Calculated properties

formula & symmetry & measured & theory & remark & result \\
\hline
triclinic BiMg$_{2}$MnO$_{6}$ (bismuth magnesium manganese oxide) & P1 & - & Boltzmann equation in r²SCAN+U & without scattering by spins & ratio of maximum to minimum directional lattice thermal conductivity at 300 K from the Boltzmann transport equation with r2SCAN+U 1.35; smallest principal value of the lattice thermal conductivity tensor at 300 K from the Boltzmann transport equation with r²SCAN+U 6.39 W/m-K; isotropically averaged lattice contribution to the thermal conductivity at 300 K (DFT+U, r2SCAN functional) 7.74 W/m-K \\
orthorhombic ScMoO$_{4}$ (scandium molybdenum oxide) & Pbcn & - & Boltzmann equation in r²SCAN+U & without scattering by spins & ratio of maximum to minimum directional lattice thermal conductivity at 300 K from the Boltzmann transport equation with r2SCAN+U 1.14; smallest principal value of the lattice thermal conductivity tensor at 300 K from the Boltzmann transport equation with r²SCAN+U 6.19 W/m-K; isotropically averaged lattice contribution to the thermal conductivity at 300 K (DFT+U, r2SCAN functional) 6.51 W/m-K \\
triclinic CrHf$_{2}$O$_{6}$ (chromium hafnium oxide) & P-1 & - & Boltzmann equation in r²SCAN+U & without scattering by spins & ratio of maximum to minimum directional lattice thermal conductivity at 300 K from the Boltzmann transport equation with r2SCAN+U 1.61; smallest principal value of the lattice thermal conductivity tensor at 300 K from the Boltzmann transport equation with r²SCAN+U 9.38 W/m-K; isotropically averaged lattice contribution to the thermal conductivity at 300 K (DFT+U, r2SCAN functional) 12.23 W/m-K \\
BaCoTeO6 & P312 & - & Boltzmann equation in r²SCAN+U & without scattering by spins & ratio of maximum to minimum directional lattice thermal conductivity at 300 K from the Boltzmann transport equation with r2SCAN+U 1.76; smallest principal value of the lattice thermal conductivity tensor at 300 K from the Boltzmann transport equation with r²SCAN+U 4.25 W/m-K; isotropically averaged lattice contribution to the thermal conductivity at 300 K (DFT+U, r2SCAN functional) 6.05 W/m-K \\
murdochite-type Ni$_{6}$MnO$_{8}$ & - & - & Boltzmann equation in r²SCAN+U & without scattering by spins & ratio of maximum to minimum directional lattice thermal conductivity at 300 K from the Boltzmann transport equation with r2SCAN+U 1.00; smallest principal value of the lattice thermal conductivity tensor at 300 K from the Boltzmann transport equation with r²SCAN+U 16.74 W/m-K; isotropically averaged lattice contribution to the thermal conductivity at 300 K (DFT+U, r2SCAN functional) 16.7 W/m-K \\
Na4Ni5O10 & P-1 & - & Boltzmann equation in r²SCAN+U & without scattering by spins & ratio of maximum to minimum directional lattice thermal conductivity at 300 K from the Boltzmann transport equation with r2SCAN+U 2.30; smallest principal value of the lattice thermal conductivity tensor at 300 K from the Boltzmann transport equation with r²SCAN+U 4.67 W/m-K; isotropically averaged lattice contribution to the thermal conductivity at 300 K (DFT+U, r2SCAN functional) 8.37 W/m-K \\
monoclinic bismuth nickel manganese oxide & C2/c & - & Boltzmann equation in r²SCAN+U & without scattering by spins & ratio of maximum to minimum directional lattice thermal conductivity at 300 K from the Boltzmann transport equation with r2SCAN+U 1.08; smallest principal value of the lattice thermal conductivity tensor at 300 K from the Boltzmann transport equation with r²SCAN+U 2.45 W/m-K; Tr(κ$_{ph}$)/3 at 300 K from the phonon Boltzmann equation at the r2SCAN+U level 2.52 W/m-K; orientationally averaged lattice contribution to the thermal conductivity for a crystallite size of 50 nm at 300 K (DFT+U, r2SCAN functional) 1.7 W/m-K \\
monoclinic CaLaFeSnO$_{6}$ & Pc & - & Boltzmann equation in r²SCAN+U & without scattering by spins & ratio of maximum to minimum directional lattice thermal conductivity at 300 K from the Boltzmann transport equation with r2SCAN+U 1.15; lattice thermal conductivity along the least conductive direction at 300 K (r2SCAN+U) 3.50 W/m-K; Tr(κ$_{ph}$)/3 at 300 K from the phonon Boltzmann equation at the r2SCAN+U level 3.81 W/m-K \\
triclinic CaNb$_{4}$VO$_{12}$ (calcium niobium vanadium oxide) & P1 & - & Boltzmann equation in r²SCAN+U & without scattering by spins & ratio of maximum to minimum directional lattice thermal conductivity at 300 K from the Boltzmann transport equation with r2SCAN+U 1.52; smallest principal value of the lattice thermal conductivity tensor at 300 K from the Boltzmann transport equation with r²SCAN+U 2.74 W/m-K; Tr(κ$_{ph}$)/3 at 300 K from the phonon Boltzmann equation at the r2SCAN+U level 3.50 W/m-K \\
triclinic NiTaO$_{3}$ (nickel tantalum oxide) & P-1 & - & Boltzmann equation in r²SCAN+U & without scattering by spins & ratio of maximum to minimum directional lattice thermal conductivity at 300 K from the Boltzmann transport equation with r2SCAN+U 1.42; smallest principal value of the lattice thermal conductivity tensor at 300 K from the Boltzmann transport equation with r²SCAN+U 2.77 W/m-K; Tr(κ$_{ph}$)/3 at 300 K from the phonon Boltzmann equation at the r2SCAN+U level 3.40 W/m-K \\
triclinic copper(II) chromate & P-1 & - & Boltzmann equation in r²SCAN+U & without scattering by spins & ratio of maximum to minimum directional lattice thermal conductivity at 300 K from the Boltzmann transport equation with r2SCAN+U 3.77; smallest principal value of the lattice thermal conductivity tensor at 300 K from the Boltzmann transport equation with r²SCAN+U 1.79 W/m-K; isotropically averaged lattice contribution to the thermal conductivity at 300 K (DFT+U, r2SCAN functional) 4.50 W/m-K \\
rhombohedral LiCr(CO$_{3}$)$_{2}$ & R-3 & - & Boltzmann equation in r²SCAN+U & without scattering by spins & ratio of maximum to minimum directional lattice thermal conductivity at 300 K from the Boltzmann transport equation with r2SCAN+U 3.23; smallest principal value of the lattice thermal conductivity tensor at 300 K from the Boltzmann transport equation with r²SCAN+U 4.11 W/m-K; Tr(κ$_{ph}$)/3 at 300 K from the phonon Boltzmann equation at the r2SCAN+U level 10.22 W/m-K; orientationally averaged lattice contribution to the thermal conductivity for a crystallite size of 20 nm at 300 K (DFT+U, r2SCAN functional) 5.02 W/m-K \\
Sr2CuTeO6 & I4/m & - & Boltzmann equation in r²SCAN+U & without scattering by spins & ratio of maximum to minimum directional lattice thermal conductivity at 300 K from the Boltzmann transport equation with r2SCAN+U 1.27; lattice thermal conductivity along the least conductive direction at 300 K (r2SCAN+U) 2.44 W/m-K; Tr(κ$_{ph}$)/3 at 300 K from the phonon Boltzmann equation at the r2SCAN+U level 2.88 W/m-K \\
monoclinic nickel tungstate & - & - & Boltzmann equation in r²SCAN+U & without scattering by spins & ratio of maximum to minimum directional lattice thermal conductivity at 300 K from the Boltzmann transport equation with r2SCAN+U 1.79; smallest principal value of the lattice thermal conductivity tensor at 300 K from the Boltzmann transport equation with r²SCAN+U 6.89 W/m-K; isotropically averaged lattice contribution to the thermal conductivity at 300 K (DFT+U, r2SCAN functional) 9.20 W/m-K \\
CrF3 & R-3c & - & Boltzmann equation in r²SCAN+U & without scattering by spins & ratio of maximum to minimum directional lattice thermal conductivity at 300 K from the Boltzmann transport equation with r2SCAN+U 1.69; smallest principal value of the lattice thermal conductivity tensor at 300 K from the Boltzmann transport equation with r²SCAN+U 15.69 W/m-K; Tr(κ$_{ph}$)/3 at 300 K from the phonon Boltzmann equation at the r2SCAN+U level 19.27 W/m-K \\
rhombohedral La$_{2}$FeAlO$_{6}$ (lanthanum iron aluminum oxide) & R-3 & - & Boltzmann equation in r²SCAN+U & without scattering by spins & ratio of maximum to minimum directional lattice thermal conductivity at 300 K from the Boltzmann transport equation with r2SCAN+U 1.19; smallest principal value of the lattice thermal conductivity tensor at 300 K from the Boltzmann transport equation with r²SCAN+U 3.38 W/m-K; isotropically averaged lattice contribution to the thermal conductivity at 300 K (DFT+U, r2SCAN functional) 3.59 W/m-K \\
BaV3O8 & P21/m & - & Boltzmann equation in r²SCAN+U & without scattering by spins & ratio of maximum to minimum directional lattice thermal conductivity at 300 K from the Boltzmann transport equation with r2SCAN+U 2.27; lattice thermal conductivity along the least conductive direction at 300 K (r2SCAN+U) 0.87 W/m-K; Tr(κ$_{ph}$)/3 at 300 K from the phonon Boltzmann equation at the r2SCAN+U level 1.38 W/m-K \\
O'3-NaNiO2 & C2/m & - & Boltzmann equation in r²SCAN+U & without scattering by spins & ratio of maximum to minimum directional lattice thermal conductivity at 300 K from the Boltzmann transport equation with r2SCAN+U 3.62; smallest principal value of the lattice thermal conductivity tensor at 300 K from the Boltzmann transport equation with r²SCAN+U 8.35 W/m-K; isotropically averaged lattice contribution to the thermal conductivity at 300 K (DFT+U, r2SCAN functional) 17.3 W/m-K \\
trigonal BiMn$_{2}$O$_{6}$ (bismuth manganese oxide) & P-31m & - & Boltzmann equation in r²SCAN+U & without scattering by spins & ratio of maximum to minimum directional lattice thermal conductivity at 300 K from the Boltzmann transport equation with r2SCAN+U 1.64; smallest principal value of the lattice thermal conductivity tensor at 300 K from the Boltzmann transport equation with r²SCAN+U 5.65 W/m-K; isotropically averaged lattice contribution to the thermal conductivity at 300 K (DFT+U, r2SCAN functional) 8.07 W/m-K \\
inverse spinel nickel ferrite & Imma & NiFe2O4 (Fd-3m): thermal conductivity 12.3 W/(m K) (polycrystal, 93.3% dense, 300 K, laser flash diffusivity) & Boltzmann equation in r²SCAN+U & without scattering by spins & ratio of maximum to minimum directional lattice thermal conductivity at 300 K from the Boltzmann transport equation with r2SCAN+U 1.08; smallest principal value of the lattice thermal conductivity tensor at 300 K from the Boltzmann transport equation with r²SCAN+U 27.74 W/m-K; Tr(κ$_{ph}$)/3 at 300 K from the phonon Boltzmann equation at the r2SCAN+U level 29.00 W/m-K; orientationally averaged lattice contribution to the thermal conductivity for a crystallite size of 20 nm at 300 K (DFT+U, r2SCAN functional) 6.21 W/m-K \\
sigma-nickel pyrophosphate & - & - & Boltzmann equation in r²SCAN+U & without scattering by spins & ratio of maximum to minimum directional lattice thermal conductivity at 300 K from the Boltzmann transport equation with r2SCAN+U 1.14; smallest principal value of the lattice thermal conductivity tensor at 300 K from the Boltzmann transport equation with r²SCAN+U 3.06 W/m-K; Tr(κ$_{ph}$)/3 at 300 K from the phonon Boltzmann equation at the r2SCAN+U level 3.33 W/m-K \\
rhombohedral Ni$_{2}$MnTi$_{3}$(AsO$_{4}$)$_{6}$ & R3 & - & Boltzmann equation in r²SCAN+U & without scattering by spins & ratio of maximum to minimum directional lattice thermal conductivity at 300 K from the Boltzmann transport equation with r2SCAN+U 1.05; smallest principal value of the lattice thermal conductivity tensor at 300 K from the Boltzmann transport equation with r²SCAN+U 1.70 W/m-K; isotropically averaged lattice contribution to the thermal conductivity at 300 K (DFT+U, r2SCAN functional) 1.76 W/m-K \\
cubic SrCu$_{3}$O$_{4}$ (strontium copper oxide) & Pm-3n & - & Boltzmann equation in r²SCAN+U & without scattering by spins & ratio of maximum to minimum directional lattice thermal conductivity at 300 K from the Boltzmann transport equation with r2SCAN+U 1.00; smallest principal value of the lattice thermal conductivity tensor at 300 K from the Boltzmann transport equation with r²SCAN+U 11.28 W/m-K; Tr(κ$_{ph}$)/3 at 300 K from the phonon Boltzmann equation at the r2SCAN+U level 11.28 W/m-K \\
tetragonal RaCaCu$_{2}$O$_{4}$ (radium calcium copper oxide) & P4/mmm & - & Boltzmann equation in r²SCAN+U & without scattering by spins & ratio of maximum to minimum directional lattice thermal conductivity at 300 K from the Boltzmann transport equation with r2SCAN+U 2.58; smallest principal value of the lattice thermal conductivity tensor at 300 K from the Boltzmann transport equation with r²SCAN+U 2.40 W/m-K; Tr(κ$_{ph}$)/3 at 300 K from the phonon Boltzmann equation at the r2SCAN+U level 4.91 W/m-K; orientationally averaged lattice contribution to the thermal conductivity for a crystallite size of 50 nm at 300 K (DFT+U, r2SCAN functional) 3.6 W/m-K \\